| Compound | Symmetry | Case | lab value | Method | Result |
|---|---|---|---|---|---|
| tetragonal CrO2H2 | I4122, no. 98 | start: HSE06 | - | G₀W₀@HSE06 | band gap by G0W0 from HSE06 4.52 eV; least direct gap within one spin by G0W0 from HSE06 4.88 eV; splitting of the conduction edge between the spins by G0W0 from HSE06 0.00 eV; splitting of the valence edge between the spins by G0W0 from HSE06 0.00 eV |
| hematite (Fe2O3) | - | - | saturation moment per atom 0.002 μB (α (hematite), in a saturating field, along perpendicular to [111], weak ferromagnetic moment of canted antiferromagnet) | DFT (r2SCAN) | net magnetic moment 2.00 μB per atom |
| hexagonal PbCsCl3 | P63mc, no. 186 | - | - | r2SCAN+rVV10 | net magnetic moment 0.00 μB per atom |
| MnGaSb2O6 | P-1 | - | - | r2SCAN+rVV10 | net magnetic moment 0.00 μB per atom |
| orthorhombic Ni2VScH6 | Amm2, no. 38 | - | - | PBEsol+DMFT at 600 K with a fixed double counting, paramagnetic | paramagnet's gap by DMFT 0.0 eV; mass enhancement by DMFT 1.6; electronic heat capacity coefficient γ by DMFT, per formula unit 12.7 mJ/(mol K²); largest instantaneous local moment along one axis by DMFT 2.03 μB; paramagnet's largest lasting local moment along one axis by DMFT 0.7 μB |
| NbVF6 | P-1 | - | - | r2SCAN+U fit to orders, Monte Carlo | Curie temperature by the fit to orders 47 K |
| monoclinic Rb5IO6 | Cm, no. 8 | - | - | DFT (r2SCAN) | net magnetic moment 0.00 μB per atom |
| orthorhombic BeCuMg | Cmcm, no. 63 | - | - | DFT (r2SCAN) | net magnetic moment 0.00 μB per atom |
| tetragonal Cr2YNaN4 | I-4, no. 82 | - | - | r2SCAN+rVV10 | largest atomic moment 1.75 μB; magnetisation 0.46 T; size of the spin polarisation at Fermi level 100 %; lead of parallel spins over the best other order 53 meV per magnetic atom |
| Li3AuC4 | I4/mmm | - | - | DFT (r2SCAN) | volume 14.9 Å³ per atom |
| Zr8Mo4O15(O2)(PO4)8 | P1 | - | - | hybrid DFT (HSE06) | calculated band gap 4.72 eV |
| GdZnIn | P63/mmc | - | - | DFT (r2SCAN) | largest atomic moment 7.28 μB; magnetisation 1.28 T; size of the spin polarisation at Fermi level 1 %; lead of parallel spins over the best other order 16 meV per magnetic atom |
| orthorhombic SnIBr | Pnma, no. 62 | start: r²SCAN | - | G₀W₀@r2SCAN | least direct gap by G0W0 from r2SCAN 3.50 eV; excess of the least direct gap over the band gap by G0W0 from r2SCAN 0.03 eV |
| orthorhombic AlMg2NaTe4 | Pmn21, no. 31 | - | - | HSEsol | volume 33.5 Å³ per atom |
| Cs2HgGeTe4 | I-42m | start: r²SCAN | - | G₀W₀@r2SCAN | least direct gap by G0W0 from r2SCAN 2.00 eV; excess of the least direct gap over the band gap by G0W0 from r2SCAN 0.35 eV |
| trigonal PtCaTeO6 | P312, no. 149 | - | - | r2SCAN+rVV10 | formation energy -1.62 eV per atom |
| monoclinic AuHg2Te2F | Pm, no. 6 | - | - | r2SCAN+D4 | density 9.36 g/cm³ |
| orthorhombic Sn4AgRb3 | Pmmn, no. 59 | - | - | DFT (PBE) | formation energy -0.28 eV per atom |
| hexagonal ZnNaP | P63/mmc, no. 194 | - | - | DD-r2SCANH with spin-orbit coupling | calculated band gap 2.25 eV |
| 2H-WSeS | P63mc | - | WSeS (P3m1): optical gap 1.89 eV (film, 1 layer, 4 K, reflectance contrast and photoluminescence) | r2SCANh | calculated band gap 1.74 eV |
| rhombohedral Al4Li8Te | R-3m, no. 166 | - | - | DFT (PBE) | density 2.18 g/cm³; energy above competing phases 55 meV/atom; cohesive energy 2.57 eV/atom; states at Fermi level 0.16 per eV per atom |
| monoclinic Co2LiAsO6 | C2/m, no. 12 | no spin | - | r2SCAN+U | calculated least direct gap 3.40 eV |
| trigonal VNbCs2Br6 | P-3m1, no. 164 | - | - | r2SCAN+rVV10 | density 4.60 g/cm³; cohesive energy 3.69 eV/atom |
| KI3 | C2/m | - | - | DFT (PBE) | energy above competing phases 26 meV/atom |